NaSbSe$_2$ in R$\bar{3}$m by BLYP+U -> mean atomic volume 28.2 Å³ per atom
HfPdZnSi$_2$ in I$\bar{4}$m2 by LAK -> mean atomic volume 15.7 Å³ per atom
HfZrS$_3$Te in Cm by HSE06+D3(BJ) -> min. optical phonon freq. at Γ (imag. as negative) 65.53 cm^-1
PtAg3 in Pm-3m, -1% biaxial strain in the (111) plane by PET-OMAD-S (machine-learned potential) -> min. optical phonon freq. at Γ (imag. as negative) 116.8 cm^-1
RuIr3 in Pmmm by rSCAN (remark: doubtful) -> average Fermi velocity 5.622 10⁵ m/s
TaCo$_2$In in Fm$\bar{3}$m, same cell size and shape as TaRu$_2$In by r2SCAN+rVV10 -> net magnetization 0.50 μB/atom
CdHgMn2Te4 in P3m1 by LDA (remark: not the ground state) -> net magnetization 1.25 μB/atom
cubic aluminum nitride in F$\bar{4}$3m, +3% strain applied along the [001] axis by PBEsol -> mean atomic volume 10.6 Å³ per atom [observed: unstrained AlN (P63mc): volume = 10.43 Å³/atom (diffraction)]
In$_2$PbI$_4$ in C2/m by HSE06 -> theoretical energy gap 2.16 eV
Al$_5$P$_2$As$_3$ in I$\bar{4}$m2, (110)-plane biaxial strain: +1% by PET-MAD-S 1.6 (machine-learned potential) -> mean atomic volume 22.2 Å³ per atom
YAu$_2$In$_2$ in I4/mmm by PET-OMat-S (machine-learned potential) -> mean atomic volume 23.2 Å³ per atom
Ti$_4$Ni$_3$PtGe$_4$ in P$\bar{4}$3m by r²SCAN -> longitudinal wave velocity of the polycrystalline aggregate 5.985 km s⁻¹, shear sound speed (polycrystalline) 3.325 km s⁻¹, elastic Debye temperature θ$_D$ 441.9 K
alpha-arsenic triselenide, under biaxial strain of +2.25% in the (010) plane, other dimensions fixed by rVV10 -> min. optical phonon freq. at Γ (imag. as negative) 14.13 cm^-1
Heusler ScCu2In in Fm-3m, +2% biaxial strain in the (001) plane, other dimensions held by HSE06 -> mean density of states in a window of roughly ±0.2 eV centred on E$_F$ 0.294 states/eV per atom, average Fermi velocity 7.324 10⁵ m/s, energy difference ΔE with respect to the unstrained lattice 8.537 meV atom⁻¹, mean in-plane stress (negative in compression) 3.859 GPa
Zr$_3$Li$_3$Cu$_2$ in P$\bar{6}$2m by HSE06 -> mean density of states in a window of roughly ±0.2 eV centred on E$_F$ 0.580 states/eV per atom
Al$_4$NAs$_2$Sb in I$\bar{4}$ by PET-MAD-S 1.6 (machine-learned potential) (remark: without LO-TO splitting) -> maximum zone-center phonon frequency (no LO-TO splitting) 552 cm^-1